Simulation summary

ZnZrN2 (Pna21), (010) slab
functional: r2SCAN meta-GGA
specific surface energy: 1.63 J/m^2

Bi2NiMnO6 (C2/c)
functional: r²SCAN+U
bulk modulus K: 137 GPa

Ni3S8 (R-3)
functional: r2SCAN meta-GGA
bulk modulus K: 76 GPa

NaAg7Cd4Ge4S16 (P1)
functional: r2SCAN meta-GGA
V/N: 23.2 Å³/atom

AgCd2AlTe4 (I-4)
functional: HSE06 hybrid DFT
calculated direct gap Eg^dir: 1.70 eV
calculated electronic band gap Eg with SOC included: 1.44 eV

Sr5In2Bi6 (Pbam)
functional: r²SCAN+rVV10, for its lowest face
surface formation energy per unit area: 0.52 J/m^2
electron work function: 3.52 eV

In2Te5 (Cc)
functional: HSE06+D3
V/N: 32.7 Å³/atom
measured: In2Te5 (C2/c): volume 35.19 Å³/atom (diffraction)

ZrWMo (Imma)
functional: r2SCAN meta-GGA
particle elongation (Gibbs–Wulff construction): 1.01
degree of flatness of the equilibrium particle shape: 1
mean specific surface energy of the Wulff polyhedron: 2.95 J/m^2
energy of formation of a 5 nm nanocrystal: 0.288 eV/atom
ECS sphericity: 0.98

rhombohedral In2O3
functional: r2SCAN meta-GGA
V/N: 12.8 Å³/atom
measured: volume 12.61 Å³/atom (diffraction)

GdBrF2 (P21/m)
functional: r²SCAN+U ΔSCF, scaled to measurement
estimated E_abs (Ce³⁺, lowest 4f→5d): 4.36 eV

Sr4(CN2)N2 (Pnma)
functional: evGW0
calculated bandgap energy: 2.49 eV

K2LiTa6O12(PO4)3 (P1)
functional: HSE06 hybrid DFT
E_f: -2.77 eV/atom

NaNb3O8 (Ibam)
functional: G0W0 with spin-orbit coupling
calculated bandgap energy: 3.88 eV

Fe2AlO6 (P321)
functional: r2SCAN meta-GGA
E_f: -1.75 eV/atom

Ag3PSe4 (Pmn21)
functional: r²SCANh
V/N: 24.5 Å³/atom

Ag18Bi5TaSe18 (P1)
functional: r²SCAN+rVV10
V/N: 23.6 Å³/atom

Ta2Co21B6 (Fm-3m)
functional: r2SCAN meta-GGA
bulk modulus K: 243 GPa

Ag2Al2SeS3 (C2)
functional: r²SCAN+rVV10
bulk modulus K: 70 GPa

AgZnGaS3 (I-42d)
functional: HSE06 hybrid DFT
E_f: -0.73 eV/atom

MnNb3O6 (C2/m)
functional: r2SCAN meta-GGA
modulus of rigidity: 83 GPa
elastic modulus: 218 GPa

CaGa(HAsO4)(AsO4)·2H2O (P21), (001) slab
functional: r²SCAN+rVV10
specific surface energy: 0.83 J/m^2

Zr5N2 (C2/c), (010) slab
functional: r2SCAN meta-GGA
specific surface energy: 2.09 J/m^2

Sc3Ir4Al (Pmmm), (010) slab
functional: r2SCAN meta-GGA
specific surface energy: 2.15 J/m^2

SrCaSi (Pnma)
functional: r2SCAN meta-GGA
E_f: -0.55 eV/atom

AgInSe2 (R-3m)
functional: HSE06 hybrid DFT
calculated direct gap Eg^dir: 0.27 eV
calculated electronic band gap Eg with SOC included: 0.15 eV
measured: AgInSe2 (chalcopyrite, I-42d): band gap 1.24 eV, band gap 1.2 eV (direct)

ZnAlON (Pmc21)
functional: DD-RSH-CAM with spin-orbit coupling
calculated DD-RSH-CAM minimum direct gap minus fundamental gap: 0.47 eV

BaLaAgTe3 (Cmcm), (130) slab
functional: r2SCAN meta-GGA
ionization potential: 4.46 eV

Ni7MnO16 (P-3m1)
functional: r²SCAN+U+rVV10
magnetization M: 0.00 μB/atom

stannite Ag2ZnSiS4
functional: r2SCAN meta-GGA
hydrogenic donor binding energy: 45.7 meV
effective Bohr radius of a hydrogenic donor: 18.3 angstrom
ε_static (point-charge screening): 8.6

La5SbTe4 (I4/mmm)
functional: r²SCAN+rVV10
bulk modulus K: 60 GPa

Y4Se7 (P-4b2), (001) slab
functional: r²SCAN+rVV10
specific surface energy: 0.64 J/m^2

Er2Sn2O7 (Fd-3m)
functional: derived from a search for surface states (r²SCAN)
remark: a learned potential puts a cut that couldn't be used 0.39 J/m² lower; 4f levels left out
surface band gap as a percentage of the bulk gap at the semi-local level: 44 %